First-principles data

Calculations on CdZn3O4 (P-43m, No. 215) with revM06 yield a theoretical largest gap near EF of 3.719 eV and a theoretical E_gap (HOMO-LUMO) of 3.719 eV. Measurements on CdZn3O4 (alloy, P63mc) find a band gap of 2.46 eV (film, near-band-edge luminescence).

Calculations on Mo-site In (site 2 of 2) in Zn3Mo2O9 (P21/m, No. 11) (1 out of 4) with hybrid DFT (HSE06) yield a theoretical largest gap near EF of 2.162 eV, a theoretical E_gap (HOMO-LUMO) of 0.998 eV, a M_tot per cell of 3 μB and a maximum local spin moment of 0.861 μB.

Calculations on W-site Nb in a sheet of tungsten dioxydifluoride (WO2F2) (25% Nb-doped) with DFT (PBEsol) (remark: doubtful: the moment doesn't fit the electron count, so bands are partly filled on this k-mesh) yield a theoretical largest gap near EF of 0.570 eV and a theoretical E_gap (HOMO-LUMO) of 0.000 eV.

With DFT (PBEsol), we obtain for Bi substituting for Te (next to 4 Zn) in MgCdZn2Te4 (P3m1) (1 in 16) (remark: doubtful: the moment doesn't fit the electron count, so bands are partly filled on this k-mesh) a theoretical largest gap near EF of 0.755 eV and a theoretical E_gap (HOMO-LUMO) of 0.000 eV.

With MS0, we obtain for O substituting for Cl (4-fold site) in KCdCl3 (Imma) (1 in 18) a theoretical largest gap near EF of 1.952 eV and a theoretical E_gap (HOMO-LUMO) of 1.952 eV.

With hybrid DFT (HSE06), we obtain for a neutral Ba vacancy in KBaSb (P31m) (27-atom cell) (remark: doubtful: the moment doesn't fit the electron count, so bands are partly filled on this k-mesh) a theoretical largest gap near EF of 1.096 eV, a theoretical E_gap (HOMO-LUMO) of 0.000 eV, a M_tot per cell of 1.508 μB and a maximum local spin moment of 0.377 μB.

With hybrid DFT (HSE06), we obtain for Ga-site Ta (2-fold site) in iron trigallide (FeGa3) (P42/mnm, No. 136) (1 out of 24) a theoretical largest gap near EF of 0.349 eV and a theoretical E_gap (HOMO-LUMO) of 0.349 eV.

Calculations on In6NP3As2 (Cm) with PBEsol0+SOC yield a theoretical largest gap near EF of 0.981 eV and a theoretical E_gap (HOMO-LUMO) of 0.981 eV.

Calculations on Cu-site Cd in Cu2MnGeS4 (I-42m, No. 121) (1 out of 8) with sX-LDA (remark: doubtful: the moment doesn't fit the electron count, so bands are partly filled on this k-mesh) yield a theoretical largest gap near EF of 1.542 eV, a theoretical E_gap (HOMO-LUMO) of 0.000 eV, a M_tot per cell of 19.52 μB and a maximum local spin moment of 4.637 μB. Measurements on undoped Cu2MnGeS4 (Pmn21) find a band gap of 1.9 eV.

With PBEsol+D3, we obtain for Cd-site Cu in MgCdI4 (R-3m, No. 166) (1 out of 4) a theoretical largest gap near EF of 1.698 eV and a theoretical E_gap (HOMO-LUMO) of 0.141 eV.

Calculations on Ga-site Zn in GaAl3N4 (Cc, No. 9) (1 out of 4) with hybrid DFT (HSE06) yield a theoretical largest gap near EF of 3.196 eV, a theoretical E_gap (HOMO-LUMO) of 0.000 eV, a M_tot per cell of 1 μB and a maximum local spin moment of 0.360 μB. In the lab, Al0.75Ga0.25N (alloy, wurtzite, P63mc) shows a band gap of 5.25 eV (film, 300 K, deep-UV photoluminescence).

With mTASK, we obtain for Sn2Ge4SeTe5 (P1, No. 1) a theoretical largest gap near EF of 0.391 eV and a theoretical E_gap (HOMO-LUMO) of 0.391 eV.